Calculated properties

We ran revPBE on diopside (calcium magnesium metasilicate) and found that its cell length a is 9.991 Å, its unit-cell edge length b is 9.136 Å, its c lattice constant is 5.383 Å and its ∠(a, c) is 106.94 °. Experiment gives it a = 9.747, b = 8.932, c = 5.249 Å (powder XRD, on the paper's own axes).
When Na3Sn2ClF6 (R-3c, no. 167) is calculated with vdW-DF2, the cell length a is 5.815 Å and the c lattice constant is 45.385 Å. As measured, it has a = 5.741, c = 43.503 Å (296 K, X-ray diffraction).
When BaPd(IO3)4 (P1) is calculated with DFT-r2SCAN, the cell length a is 5.844 Å, the unit-cell edge length b is 7.376 Å, the c lattice constant is 8.102 Å, the ∠(a, c) is 94.35 ° and the angle between the a and b axes is 112.72 °.
When gadolinium cuprate (Gd2CuO4) (I4/mmm, no. 139) is calculated with r²SCAN+U, the cell length a is 3.887 Å and the c lattice constant is 11.839 Å. In experiments on it, a = 3.89, c = 11.85 Å (tetragonal).
When Pb4Ga4GeS12 (P-421c, no. 114) is calculated with r²SCAN0, the cell length a is 12.756 Å and the c lattice constant is 6.218 Å. As measured, it has a = 12.673, c = 6.128 Å (293 K, diffraction).
When L12 FePt3 (Pm-3m) is calculated with DFT-PBE, the cell length a is 3.905 Å. In experiments on it, a = 3.871 Å (L1_2).
When Mn3Al2Si3O12 garnet is calculated with vdW-DF3-opt2, the cell length a is 11.646 Å. In experiments on it, a = 11.621 Å (garnet, 298 K, X-ray diffraction).
When Re2C (P63/mmc) is calculated with DFT-PBEsol, the cell length a is 2.834 Å and the c lattice constant is 9.826 Å. Measurements on it find a = 2.842, c = 9.858 Å (powder XRD).
When A15 trichromium silicide is calculated with optB88-vdW, the cell length a is 4.510 Å. As measured, it has a = 4.56 Å (cubic).
We ran B3LYP on enargite-type copper thiophosphate and found that its cell length a is 7.448 Å, its unit-cell edge length b is 6.459 Å and its c lattice constant is 6.180 Å. As measured, it has a = 7.282, b = 6.339, c = 6.075 Å (diffraction, on the paper's own axes).
When hexagonal InGaO3 (P63/mmc) is calculated with rev-vdW-DF2, the cell length a is 3.346 Å and the c lattice constant is 12.147 Å. In the lab, it shows a = 3.31, c = 12.039 Å (diffraction).
When FeSi-type OsSi (P213) is calculated with rev-vdW-DF2, the cell length a is 4.780 Å. When it is measured, a = 4.729 Å.
When rock-salt YSb (Fm-3m) is calculated with B3LYP, the cell length a is 6.278 Å. Measurements on it find a = 6.165 Å (NaCl type).
When PdIn (Pm-3m, no. 221) is calculated with MS2, the cell length a is 3.248 Å. In experiments on it, a = 3.249 Å (B2).
We ran DFT-r2SCAN on zinc germanate (Zn2GeO4) (R-3, no. 148) and found that its cell length a is 14.269 Å and its c lattice constant is 9.527 Å. In the lab, it shows a = 14.27, c = 9.581 Å (diffraction).
We ran DFT-PBEsol on C15 LuRh2 and found that its cell length a is 7.374 Å. Experiment gives LuRh2 (Fd-3m) a = 7.404 Å (C15).
We ran RPBE on tetragonal trinickel phosphide and found that its cell length a is 9.026 Å and its c lattice constant is 4.420 Å. Experimentally, it has a = 8.948, c = 4.389 Å (Ni3P type, XRD).
We ran PBE0 on witherite (barium carbonate) (Pnma, no. 62) and found that its cell length a is 6.502 Å, its unit-cell edge length b is 5.314 Å and its c lattice constant is 8.921 Å. Measurements on it find a = 6.434, b = 5.315, c = 8.904 Å (diffraction, on the paper's own axes).
We ran DFT-PBEsol on La3CuO2S3 (Pnma) and found that its cell length a is 13.886 Å, its unit-cell edge length b is 3.893 Å and its c lattice constant is 12.381 Å. In experiments on it, a = 14.032, b = 3.934, c = 12.521 Å (diffraction, on the paper's own axes).
We ran DFT (LDA) on chalcopyrite ZnGeAs2 (I-42d) and found that its cell length a is 5.596 Å and its c lattice constant is 11.085 Å. In the lab, ZnGeAs2 (I-42d) shows a = 5.672, c = 11.153 Å (chalcopyrite, 298 K).
We ran vdW-DF2 on La3S4 (I-43d) and found that its cell length a is 9.003 Å. In the lab, it shows a = 8.73 Å (diffraction).
When cubic lanthana (Ia-3, no. 206) is calculated with r²SCAN0, the cell length a is 11.344 Å. Experimentally, it has a = 11.4 Å (C-rare earth (bixbyite), not the stable form).
When CaCl2-type calcium bromide is calculated with DFT-r2SCAN, the cell length a is 6.576 Å, the unit-cell edge length b is 6.942 Å and the c lattice constant is 4.330 Å. Experiment gives CaBr2 (Pnnm) a = 6.584, b = 6.871, c = 4.342 Å (diffraction, on the paper's own axes).
We ran r²SCAN+rVV10 on α-cerium dicarbide and found that its cell length a is 3.788 Å and its c lattice constant is 6.368 Å. When it is measured, a = 3.878, c = 6.473 Å (tetragonal).